DFT results

| crystal | symmetry | system | theory | remark | result | measured |
|---|---|---|---|---|---|---|
| cubic gallium monoarsenide (GaAs) | Fm3̄m, No. 225 | lattice fixed to that of InAs | PET-MAD-S 1.6 (machine-learned potential) | - | B_0 25 GPa | unstrained GaAs (phase not stated): bulk modulus = 75.5 GPa (298 K, cubic, from single-crystal elastic constants) |
| In2MnSnTe4 | I-42m | -0.8% biaxial strain in the (001) plane | DFT-LDA | - | maximum spin magnetic moment on a single atom 3.949 μ_B | - |
| monoclinic Y₂Fe₁₇C | C2/m, No. 12 | - | DFT (PBE) | - | magnetic moment per atom 1.87 Bohr magnetons per atom | - |
| ScBN2 | C2/m | - | rev-vdW-DF2 | - | N(E) within ~0.2 eV of E_F 0.115 states/eV per atom | - |
| spinel cadmium gallium oxide | Fd3̄m, No. 227 | under biaxial strain of +1% in the (001) plane | r2SCAN meta-GGA | - | lowest zone-centre optic mode frequency (negative when imaginary) 129.1 cm-1; mean electronic dielectric constant ε_∞ 4.124; directionally averaged long-wavelength refractive index 2.031 | - |
| trigonal Y₂InN₃ | P3̄m1, No. 164 | - | PET-MAD-S 1.6 (machine-learned potential) | - | lowest zone-centre optic mode frequency (negative when imaginary) 98.64 cm-1 | - |
| orthorhombic In₃GaPSb₃ | Pmm2, No. 25 | under biaxial strain of +1.5% in the (001) plane | DFT (PBEsol) | - | maximum distance from P to its first-shell neighbors 2.621 Å; strain perpendicular to the (001) plane -1.616 % | - |
| orthorhombic Pd₂As | Cmc2₁, No. 36 | under biaxial strain of +1.5% in the (001) plane | SevenNet-0 (machine-learned potential) | - | elastic strain energy 2.266 meV per atom; average of the two in-plane principal stresses (tension taken as positive) 0.845 GPa | - |
| TiRuO4 | Cmmm | -1.5% biaxial strain in the (100) plane | DFT (PBE) | - | N(E) within ~0.2 eV of E_F 0.525 states/eV per atom; near-E_F spin polarization -35.03 %; maximum spin magnetic moment on a single atom 0.702 μ_B; elastic strain energy 8.971 meV per atom; average of the two in-plane principal stresses (tension taken as positive) -9.191 GPa | - |
| monoclinic GaAl₂N₂P | P2₁, No. 4 | uniaxial [100] strain of +3% | DFT (PBE) | doubtful | electron effective mass m* 0.23 m0 | - |
| monoclinic Rb₂Ni₂Nb₄O₁₃ | C2/m, No. 12 | - | PBE+U | - | cell parameter a 16.16 Å; length of lattice vector b 3.982 Å; unit-cell parameter c 9.616 Å; angle between the a and c axes of the conventional cell 99.70 degrees | - |
| monoclinic In₈P₃As₅ | Pm, No. 6 | under biaxial strain of -1% in the (001) plane | r2SCAN meta-GGA | - | maximum distance from As to its first-shell neighbors 2.643 Å; strain perpendicular to the (001) plane 0.592 % | - |
| trigonal AuGaS₂ | P3m1, No. 156 | - | PBE+D3(BJ) | - | N(E) within ~0.2 eV of E_F 0.496 states/eV per atom | - |
| orthorhombic Fe₂IrPt₃Ni₂ | Pmmm, No. 47 | - | rVV10 | doubtful: it includes the strain energy of another functional's geometry | formation energy from the elements -0.08 eV/atom | - |
| trigonal GaAl₂B₃N₆ | P3m1, No. 156 | strained +3% in shear between [112̄0] and [11̄00] | AM05 | - | harmonic mean of the directional hole effective masses 0.722 m0 | - |
| orthorhombic Sr₃ZrHfTiO₉ | Amm2, No. 38 | under biaxial strain of -0.75% in the (100) plane | PET-OMAD-S (machine-learned potential) | - | mean atomic volume 13.1 Å³/atom | - |
| trigonal InGa₂SbBi₂ | P3m1, No. 156 | under biaxial strain of +0.75% in the (0001) plane | r2SCAN+D3(BJ) | - | N(E) within ~0.2 eV of E_F 0.050 states/eV per atom; elastic strain energy 1.037 meV per atom; average of the two in-plane principal stresses (tension taken as positive) 0.690 GPa | - |
| hexagonal silicon(IV) oxide (SiO₂) | P6₂22, No. 180 | under biaxial strain of -1.5% in the (101̄0) plane | GLLB-SC | - | electron effective mass m* 0.57 m0 | SiO2 (amorphous): electron mass = 0.5 m_e (film, tunnelling effective mass, thermally grown thin oxide, Fowler-Nordheim tunnelling) |
| trigonal HfZrTiN₃ | P3m1, No. 156 | - | PET-MAD-S 1.6 (machine-learned potential) | - | B_0 221 GPa | - |
| LiInHf2O6 | R3 | - | SevenNet-0 (machine-learned potential) | - | formation energy from the elements -2.82 eV/atom | - |
| rhombohedral PtRhCo₂ | R3̄m, No. 166 | - | MACE-MPA-0 (machine-learned potential) | - | lowest zone-centre optic mode frequency (negative when imaginary) 71.16 cm-1 | - |
| trigonal LiMo₃Se₆ | P3̄m1, No. 164 | lattice fixed to that of LiTi₃Se₆ | PBE+D3(BJ) | - | N(E) within ~0.2 eV of E_F 0.715 states/eV per atom | - |
| rhombohedral Mg₅S₃Se₂ | R3m, No. 160 | - | MACE-MPA-0 (machine-learned potential) | - | C44 16.59 GPa; VRH Poisson's ratio 0.341; longitudinal sound speed in the polycrystalline material 5.516 km/s; shear sound speed (polycrystalline) 2.713 km/s; Debye temperature from elastic wave velocities 311.0 K | - |
| tetragonal potassium trifluoroferrate(II) (KFeF₃) | P4/mmm, No. 123 | - | rSCAN | - | magnetic moment per atom 0.00 Bohr magnetons per atom | - |
| tetragonal Cu₁₀Hg₂Sb₄S₁₃ | I4̄2m, No. 121 | under biaxial strain of -1% in the (001) plane | DFT (PBEsol) | - | elastic strain energy 1.162 meV per atom; average of the two in-plane principal stresses (tension taken as positive) -0.858 GPa | - |
| trigonal Ag₂PtNi | P3m1, No. 156 | - | DFT (PBE) | - | mean atomic volume 15.6 Å³/atom | - |
| L10 NiFe | P4/mmm, No. 123 | - | DFT (PBEsol) | - | magnetic moment per atom 1.58 Bohr magnetons per atom | Fe0.5Ni0.5 (alloy, Fm-3m): saturation moment per atom = 1.69 μB (experimental value quoted from Swartzendruber et al.) |
| trigonal Hg₃S₂Se | P3̄m1, No. 164 | - | DFT-LDA | - | formation energy from the elements -0.16 eV/atom | - |
| hexagonal ZrV₄C₃ | P6₃/mmc, No. 194 | external pressure of 5 GPa | DFT (PBEsol) | - | mean atomic volume 10.8 Å³/atom | - |
| trigonal Hf₂N₂S | P3̄m1, No. 164 | - | r2SCAN meta-GGA | - | formation energy from the elements -2.06 eV/atom | - |
| cubic BaCaTi₂O₆ | Fm3̄m, No. 225 | - | MACE-MPA-0 (machine-learned potential) | - | formation energy from the elements -3.21 eV/atom | - |
| VAsCl | Amm2 | -0.8% uniaxial strain along [001] | PBE+D3(BJ) | - | mean atomic volume 17.6 Å³/atom | - |